According to HSE, orthorhombic Ca2 Ce1 O4 [Pbam] has a theoretical energy gap of 4.2 eV.
At the r²SCAN level, triclinic Ca7 O32 Pb1 Zn24(-111) surface [P1] shows a specific surface energy of 0.8 J/m².
At the G0W0 from r2SCAN level, cubic C4 Ni1 O4 [Pa-3] shows a theoretical minimum direct band gap (G0W0+SOC) of 6.38 eV and a theoretical E<sub>g</sub>,dir − E<sub>g</sub> (G0W0+SOC) of 0.00 eV.
At the r²SCAN level, a neutral Cu vacancy in Sr2PtCu [P21/m] shows a M<sub>tot</sub>(with vacancy) − M<sub>tot</sub>(pristine) of 0.00 Bohr magnetons.
At the r²SCAN level, tetragonal Pt7 Ti1 [I4/mmm] shows a theoretical energy gap of 0.0 eV.
According to r2SCAN+rVV10, hexagonal Sb3 Sc10 Te3 [P-62m] has an average volume per atom of 23 Å^3/atom.
At the r2SCAN+rVV10 level, tetragonal Bi4 Te1 Y5(001) surface [I4/m] shows a specific surface energy of 0.7 J/m².
At the HSE level, orthorhombic Ba4 S8 Si1 Sn1 [Pmc2<sub>1</sub>] shows a theoretical E<sub>g</sub> (direct) of 3.27 eV.
At the r²SCAN level, orthorhombic Fe1 N2 Zr4 [Cmcm] shows a theoretical energy gap of 0.0 eV.
At the r2SCAN+rVV10 level, the (001) face of tetragonal silver indium sulfide (AgInS<sub>2</sub>) [P-4m2] shows a specific surface energy of 0.4 J/m².
At the r²SCAN level, hexagonal gallium iodate (Ga(IO<sub>3</sub>)<sub>3</sub>) [P6<sub>3</sub>] shows a formation energy from the elements of -0.6 eV/atom.
At the r2SCANh level, chalcopyrite silver aluminum selenide shows an average volume per atom of 25 Å^3/atom. When it is measured, the volume is 23.83 Å³/atom (diffraction).
At the r2SCAN+rVV10 level, monoclinic Ag1 Ba8 Ga2 [C2/m] shows an average volume per atom of 43 Å^3/atom.
At the r²SCAN level, tetragonal Ba8 Hf1 O24 Zr7 [I4/mmm] shows a theoretical energy gap of 3.8 eV.
According to r2SCAN+rVV10, orthorhombic Ce5 O16 Zr3 [C222] has an average volume per atom of 13 Å^3/atom.
At the an optimally tuned hybrid (PBE-based, with a spin-orbit correction) level, double perovskite Sr<sub>2</sub>ZnMoO<sub>6</sub> [I4/m] shows a theoretical E<sub>g</sub>^dir − E<sub>g</sub> (optimally tuned hybrid) of 0.20 eV.
According to r²SCAN, cubic Al8 Hf3 Ir4 [Fm-3m] has a total magnetic moment per atom of 0.0 μB/atom.
At the r²SCAN level, copper at an interstitial site in tetragonal Nb1 O4 Si1 [I4<sub>1</sub>/amd] shows a binding energy (BE) of one additional Cu atom of -4.26 eV, a relaxation volume Ω<sub>rel</sub> of an interstitial copper atom of 11.7 Å3 and a change in the cell's net magnetic moment due to a single copper interstitial of 1 Bohr magnetons.
At the r2SCAN+rVV10 level, rhombohedral Ag1 Sb2 Te4 [R-3m] shows a formation energy from the elements of -0.1 eV/atom.
At the r²SCAN level, hexagonal Er1 In1 O3 [P6<sub>3</sub>cm] shows an average volume per atom of 14 Å^3/atom.
At the r²SCAN level, triclinic Cu5 Na2 O14 Si4 [P-1] shows a calculated density of 3.88 g cm⁻³, an energy relative to competing phases of 29 meV atom⁻¹ and a cohesive energy per atom of 5.19 eV/atom.
According to r²SCAN, γ2-Mn5Al8 [R3m] has a maximum local magnetic moment of 3.19 Bohr magnetons, a μ<sub>0M</sub> of 0.00 T, an abs(P(E<sub>F</sub>)) of 0.00 % and an energy gain of the FM state over the most stable alternative spin configuration of -29.8 meV per magnetic atom.
According to r²SCAN, orthorhombic Ge1 Rh1 Sc1 [Pnma] has a theoretical energy gap of 0.0 eV.
According to DD-r2SCANH with spin-orbit coupling, NaCd2InTe4 [I-42m] has a smallest vertical gap relative to the band gap E<sub>g</sub>, both from DD-r2SCANH of 0.00 eV.
According to r²SCAN, monoclinic B16 P16 Rh1 Si31 [C2] has a theoretical energy gap of 0.0 eV.
At the HSE06, as a correction to r2SCAN+rVV10 level, orthorhombic O8 Sn3 Ti1(001) surface [Immm] shows an ionisation energy calculated with HSE06 of 8.64 eV and an EA (HSE06) of 4.72 eV.
At the r²SCAN level, orthorhombic B2 Ni5 Zr1 [Immm] shows an elongation of the Wulff shape of 1.01, an ECS flatness of 1.05, a Wulff area fraction of the main facet family of 35 %, an average surface energy γ<sub>avg</sub> of the Wulff particle of 2.469 J/m², a formation energy of a 5-nanometer particle of -0.258 eV/atom and a particle sphericity from the Wulff construction of 0.95.
At the G0W0 from r2SCAN level, tetragonal magnesium indium telluride (MgIn<sub>2</sub>Te<sub>4</sub>) [I-4] (atoms: as cut) shows a theoretical electronic energy gap E<sub>g</sub> in the G0W0 approximation of 2.36 eV.
At the DD-RSH-CAM level, monoclinic La1 O4 Y1 [Cm] shows a theoretical DD-RSH-CAM band gap of 6.96 eV.
According to r2SCAN+rVV10, tetragonal O3 S1 Zn4 [I-42m] has a total magnetic moment per atom of 0.0 μB/atom.
According to r²SCAN, orthorhombic B2 La3 N4(100) surface [Immm] has an electron work function of 3.0 eV.
At the r²SCAN level, Heusler Co<sub>2</sub>MnGe shows a minimum swap energy ΔE<sub>swap</sub> over pairs of unlike atoms of 1.04 eV.